{"formula": "LuRu", "sg": "Pm-3m", "xc": "r²SCAN", "volumetric mass density [g/cm^3]": 12.61, "energy relative to competing phases [meV atom⁻¹]": -3, "cohesive energy (E_coh) [eV per atom]": 5.76, "DOS at E_F [per eV per atom]": 0.79}
{"formula": "NbGe5", "sg": "P-1", "xc": "r²SCAN", "mean atomic volume [A^3/atom]": 20}
{"formula": "AgGe4As3", "sg": "P-43m", "case": "(111) surface", "xc": "r²SCAN", "γ_surf [J/m2]": 0.4}
{"formula": "Ga2CrO5", "sg": "P2/m", "xc": "r²SCAN+U", "volumetric mass density [g/cm^3]": 5.32, "energy relative to competing phases [meV atom⁻¹]": 26, "DOS at E_F [per eV per atom]": 0.06}
{"formula": "Ca3Co5Al2Si5", "sg": "Pmm2", "xc": "r²SCAN", "maximum on-site magnetic moment [μB]": 0.60, "magnetisation μ_0M [T]": 0.00, "magnitude of the spin polarization at the Fermi level [%]": 0.00, "energy change from FM to the most stable non-FM ordering [meV per magnetic atom]": -7}
{"formula": "Bi2PdO4", "sg": "P21/c", "xc": "r²SCAN+rVV10", "calculated smallest valence-to-conduction band separation at the same k-point [eV]": 1.31}
{"formula": "Y3HfO(OH)11", "sg": "P1", "xc": "r²SCAN+rVV10", "magnetization M [μ_B/atom]": 0.0}
{"formula": "high-temperature clinoenstatite (magnesium metasilicate)", "sg": "C2/c", "xc": "the RPA on two polymorphs", "RPA correction to ΔE relative to the starting polymorph [meV atom⁻¹]": 0.0, "ΔE_RPA relative to the initial structure [meV atom⁻¹]": 0.0}
{"formula": "Ti2Ni3Bi3", "sg": "Cc", "xc": "r²SCAN+rVV10", "mean atomic volume [A^3/atom]": 20}
{"formula": "InSn3Sb(101) surface", "sg": "Imma", "xc": "r²SCAN+rVV10", "γ_surf [J/m2]": 0.6}
{"formula": "Lu2Fe9B", "sg": "P6/mmm", "xc": "r²SCAN", "mean atomic volume [A^3/atom]": 14}
{"formula": "In2GeSe2", "sg": "P-3m1", "xc": "r²SCAN+rVV10", "mean atomic volume [A^3/atom]": 28}
{"formula": "TaFe2", "sg": "P63/mmc", "case": "(21-30) surface", "xc": "r²SCAN", "vacuum work function [eV]": 4.2}
{"formula": "ScSiO3", "sg": "P21/c", "xc": "r²SCAN", "volumetric mass density [g/cm^3]": 3.41, "energy relative to competing phases [meV atom⁻¹]": 44, "cohesive energy (E_coh) [eV per atom]": 6.72}
{"formula": "MoMn2C", "sg": "C2/c", "xc": "r²SCAN", "mean atomic volume [A^3/atom]": 12}
{"formula": "Pt8ReO4(PO4)(SO4)6", "sg": "P-4", "case": "start: HSE06", "xc": "GW (G0W0 from HSE06)", "calculated band gap [eV]": 2.4}
{"formula": "AgNbS2", "sg": "P-6m2", "xc": "r²SCAN+rVV10", "calculated band gap [eV]": 0.0}
{"formula": "Pd6CuCd5", "sg": "Immm", "xc": "PBEsol+DMFT at 600 K with a fixed double counting", "magnetic-ion contribution to the states at the poorer edge of the DMFT gap (0 if there is no gap or a wide band sets it) [%]": 0.00}
{"formula": "LaRuF7", "sg": "P21/c", "xc": "r²SCAN+rVV10", "volumetric mass density [g/cm^3]": 5.33, "energy relative to competing phases [meV atom⁻¹]": 2, "cohesive energy (E_coh) [eV per atom]": 5.01}
{"formula": "K2Pb2O3", "sg": "I213", "xc": "HSE", "calculated band gap [eV]": 2.3}
{"formula": "Na3Cd4VS8", "sg": "P-4", "xc": "HSE", "calculated band gap [eV]": 1.9}
{"formula": "dichromium triselenide", "sg": "R-3c", "xc": "r²SCAN+rVV10", "E_form [eV per atom]": -0.8, "lab value": "Cr2Se3 (γ): formation enthalpy = -246.7 kJ/mol (298.15 K, from Gibbs energy at 453 K and calorimetric entropies, electrochemical cell)"}
{"formula": "VW4Si3(112) surface", "sg": "I4/mcm", "xc": "r²SCAN", "vacuum work function [eV]": 4.3}
{"formula": "LiFeCr4S8", "sg": "F-43m", "xc": "HSE", "calculated smallest valence-to-conduction band separation at the same k-point [eV]": 1.89}
{"formula": "Cs2(H3PO4)(SeO4)", "sg": "P21/c", "xc": "r²SCAN", "modulus of rigidity (G) [GPa]": 7, "Young modulus [GPa]": 19}
{"formula": "Y4Fe3CoB4", "sg": "P-42m", "xc": "GGA-PBEsol", "magnetization M [μ_B/atom]": 0.0}
{"formula": "Ti4CrMnInAl(0001) surface", "sg": "R3m", "xc": "r²SCAN", "γ_surf [J/m2]": 2.0}
{"formula": "Sr2Fe3PoO6", "sg": "I-42m", "xc": "r²SCAN", "E_form [eV per atom]": -2.0}
{"formula": "CaGa2O4", "sg": "Fd-3m", "xc": "r²SCAN", "mean atomic volume [A^3/atom]": 12, "lab value": "CaGa2O4 (P21/c): volume = 13.29 Å³/atom (diffraction)"}
{"formula": "Bi2MoO5", "sg": "P-1", "xc": "r²SCAN+rVV10", "magnetization M [μ_B/atom]": 0.0}
{"formula": "tetragonal Mn2B", "sg": "I4/mcm", "case": "(312) surface", "xc": "r²SCAN", "γ_surf [J/m2]": 2.6}
{"formula": "chromium diboride", "sg": "R-3m", "xc": "r²SCAN", "maximum on-site magnetic moment [μB]": 1.83, "magnetisation μ_0M [T]": 0.00, "magnitude of the spin polarization at the Fermi level [%]": 0.00, "energy change from FM to the most stable non-FM ordering [meV per magnetic atom]": -36, "lab value": "CrB2 (P6/mmm): ordered moment = 0.5 μB (for Cr, in a cycloidal order, by neutron scattering, on a very thin sample)"}